| Crystal | Symmetry | Functional | Remark | Result | experiment |
|---|---|---|---|---|---|
| B2 CdO | - | HSE06 | - | magnetization M 0.0 μB/atom | - |
| CdZn3S4 | P-43m | r2SCAN+rVV10 | - | magnetization M 0.0 μB/atom | - |
| HoCuPb | P6$_3$/mmc, #194 | r²SCAN | 4f moments left out | magnetization M 0.0 μB/atom | - |
| orthorhombic InS | Pnnm, #58 | HSE06 | - | computed bandgap energy 1.9 eV | band gap = 1.9 eV (single crystal, 300 K, optical measurements) |